Computed values

Pb2ZnSeTe2 [P3m1], at 3 GPa
functional: PET-OMAD-S (machine-learned potential)
elastic modulus C44: 32.62 GPa
polycrystalline Poisson's ratio ν (Hill average): 0.365
polycrystalline P-wave velocity: 3.181 km/s
aggregate shear-wave velocity VS: 1.465 km/s
Debye temperature ΘD from the average sound velocity: 165.1 K

Si2SrTi [No. 26], P = 4 GPa
functional: PBEsol
length of lattice vector a: 3.635 Å
unit-cell edge length b: 6.349 Å
cell length c: 7.064 Å
calculated density: 3.905 g/cm^3
avg. NN distance rNN: 2.580 Å
minimum first-shell distance around Si: 2.381 Å

cubic diamond (C), biaxially strained by -1% in the (001) plane
functional: GFN1-xTB (tight binding)
volume per atom: 5.5 Å3/atom
lab value: unstrained C (Fd-3m): volume = 5.67 Å³/atom (diffraction)

SSb2SeTe [No. 160], biaxially strained by +1.5% in the (0001) plane
functional: LDA
directionally averaged hole effective mass (harmonic mean): 0.190 m_e

Ca2K3O6Sb [No. 70], strained +3.38% in shear between [001] and [010]
functional: PBEsol
remark: doubtful
directionally averaged hole effective mass (harmonic mean): 2.658 m_e

Al2CoTa [No. 139]
functional: LDA
remark: not the ground state
D(E) averaged from about 0.2 eV below to about 0.2 eV above EF: 1.089 states/eV per atom
average electron speed at the Fermi level: 2.602 10⁵ m/s
spin polarization around the Fermi energy: -4.59 %
largest local spin magnetic moment μ_spin: 0.093 μB

CuAu-ordered CuInSe2
functional: WC
volume per atom: 24.2 Å3/atom
lab value: CuInSe2 (I-42d): volume = 24.26 Å³/atom (diffraction)

Au3Co3PdZn [No. 99]
functional: MACE-MPA-0 (machine-learned potential)
lowest zone-centre optic mode frequency (negative when imaginary): 45.20 1/cm

Au3Ga3Hf2 [No. 38]
functional: RPBE
volume per atom: 18.5 Å3/atom

CNaO2 [No. 14]
functional: r2SCAN
average electron effective mass: 2.59 m_e

MoNbSe4, 2D form, isotropic in-plane strain of +1.6%
functional: r2SCAN
D(E) averaged from about 0.2 eV below to about 0.2 eV above EF: 0.530 states/eV per atom

zinc-blende BeO, biaxially strained by -0.8% in the (111) plane
functional: PBE
remark: without LO-TO splitting
maximum zone-center phonon frequency (no LO-TO splitting): 715 1/cm
lab value: unstrained BeO (bromellite, P63mc): highest zone-centre phonon = 1097 cm⁻¹ (Raman)